Simulation summary

Sc3Pd2Ga4 [#174]
functional: DFT (LDA)
theoretical band gap: 0.00 eV

AuSnSb [#198]
functional: DFT (LDA)
theoretical band gap: 0.00 eV

delafossite AgAlO2 [#166]
functional: DFT-r2SCAN
theoretical band gap: 1.87 eV
experimental value: optical gap = 3.6 eV (powder, diffuse reflectance)

BaCdBiF, (100) film, about 9 Å thick (on the ordered crystal's own axes)
functional: AM05
theoretical band gap: 0.66 eV